Computed values

crystal, space group, case, theory, remark, result, measured
Ga3Al5N8, No. 1, P1 order with 50% unlike pairs, r2SCAN, -, formation enthalpy -1.31 eV per atom, -
Li3UO4, No. 13, -, PBEsol0, -, calculated bandgap 3.94 eV, -
Ag7Ni2, No. 139, started as Immm, PET-OMat-S (machine-learned potential), -, volume 16.2 A^3/atom, -
SrCuIn3, I4mm, -, LDA, doubtful: it includes the strain energy of another functional's geometry, formation enthalpy -0.34 eV per atom, -
TiRuAl2, No. 216, +2.25% biaxial strain in the (111) plane, QSGW, -, calculated lowest direct band-gap energy E_dir 0.739 eV, -
Mg4ZnS5, No. 160, -0.75% uniaxial strain along [11-20], AK13, -, m_e* 0.45 m₀, -
SrPdAs2O6, R3m, -, PBEsol, without LO-TO splitting, ω_max(Γ) 730 cm^-1, -
BaNiPb3, No. 107, -, PBEsol, -, DOS within ~0.2 eV of E_F 0.388 states/eV per atom; G_H 24.15 GPa; Hill Young's modulus E_H 63.06 GPa; elastic stiffness c11 89.32 GPa; elastic stiffness c12 36.83 GPa; elastic stiffness c13 38.08 GPa, -
Mn2Co4AlGe, No. 123, "+3% uniaxial strain along [001], other dimensions held", PBEsol, -, DOS within ~0.2 eV of E_F 0.433 states/eV per atom; spin polarisation near the Fermi level 89.99 %; largest local spin magnetic moment μ_spin 2.766 μB; ΔE vs. the undeformed cell 8.863 meV atom⁻¹; uniaxial stress (tension positive) 8.290 GPa, -
In4PAsSb2, No. 38, at 1 GPa, MACE-MPA-0 (machine-learned potential), -, B_0 51 GPa, -
SrHOBr, No. 186, -, MACE-MPA-0 (machine-learned potential), -, formation enthalpy -2.18 eV per atom, -
CrGaF6, No. 143, -, HSE06, -, largest local spin magnetic moment μ_spin 2.859 μB; energy difference ΔE with respect to the R-3 ordered configuration 0.316 meV atom⁻¹, -
HfRuGa2, Cmcm, -, GAM, doubtful: it includes the strain energy of another functional's geometry, formation enthalpy -0.50 eV per atom, -
La2Zr2O7, Fd-3m, -, PBEsol, -, volume 14.1 A^3/atom, volume 14.35 Å³/atom (diffraction)
cinnabar (HgS), -, -, rev-vdW-DF2, -, volume 24.2 A^3/atom, volume 23.55 Å³/atom (diffraction)
Cr3MnSe8, No. 166, -, rev-vdW-DF2, -, magnetization M 0.80 μB per atom, -
Hf2TaS5Te, No. 156, -0.8% biaxial strain in the (0001) plane, r2SCAN, -, DOS within ~0.2 eV of E_F 0.331 states/eV per atom, -
H4Hg2N2BrCl, Pmm2, "+2.4% biaxial strain in the (001) plane, other dimensions held", LAK, -, reciprocal of the direction-averaged inverse hole effective mass 0.954 m₀, -
VScO3, P63/mmc, -, LDA, doubtful: it includes the strain energy of another functional's geometry, formation enthalpy -2.92 eV per atom, -
Cr2Cu5Ni, No. 139, -, HSE06, -, calculated bandgap 0.00 eV, -
GdMnSi, No. 129, -1% biaxial strain in the (100) plane, PBEsol, -, DOS within ~0.2 eV of E_F 0.666 states/eV per atom; spin polarisation near the Fermi level -3.78 %; largest local spin magnetic moment μ_spin 6.908 μB; ΔE vs. the undeformed cell 1.591 meV atom⁻¹; avg. in-plane stress (+ = tension) -1.223 GPa, -
Sr3NiO4, No. 221, -, TASK, not the ground state, calculated bandgap 0.78 eV, -
CrPt, No. 51, -3% biaxial strain in the (001) plane, LDA, -, calculated bandgap 0.00 eV, -
FeCoPd6, No. 123, -, MACE-MPA-0 (machine-learned potential), -, volume 14.7 A^3/atom, -
FeCoNi2, No. 139, -, PBEsol, -, DOS within ~0.2 eV of E_F 0.661 states/eV per atom; average electron speed at the Fermi level 3.445 10⁵ m/s; spin polarisation near the Fermi level -54.41 %; largest local spin magnetic moment μ_spin 2.698 μB, -
C6H8Cl2N2Pd, P2/c, -, PBEsol, doubtful: it includes the strain energy of another functional's geometry, formation enthalpy -0.25 eV per atom, -
PbGe3, No. 115, -0.5% biaxial strain in the (110) plane, r2SCAN, -, lattice constant a 4.223 angstrom; lattice parameter c 6.044 angstrom; ρ_calc 6.549 g cm⁻³; mean NN distance 2.555 angstrom; minimum distance from Ge to its nearest neighbors 2.511 angstrom; longest Ge–neighbour distance in the first coordination sphere 2.688 angstrom, -
HfTa, No. 221, -2.25% biaxial strain in the (001) plane, r2SCAN, -, DOS within ~0.2 eV of E_F 1.771 states/eV per atom; average electron speed at the Fermi level 4.301 10⁵ m/s; avg. in-plane stress (+ = tension) -1.186 GPa, -
Ti2IrAl5, No. 12, -, PET-OMat-S (machine-learned potential), -, lowest Γ-point phonon frequency excluding acoustic modes (imaginary reported as negative) 43.88 cm^-1, -
CdI2-type HfSe2, -, -, optB88-vdW, without LO-TO splitting, ω_max(Γ) 209 cm^-1, -
NaTaO2, R3m, -, SevenNet-l3i5 (machine-learned potential), -, B_0 210 GPa, -
ZrTiSe4, No. 10, "-3% uniaxial strain along [010], other dimensions held", r2SCAN+D3(BJ), -, DOS within ~0.2 eV of E_F 0.127 states/eV per atom; ΔE vs. the undeformed cell 8.283 meV atom⁻¹; uniaxial stress (tension positive) -3.768 GPa, -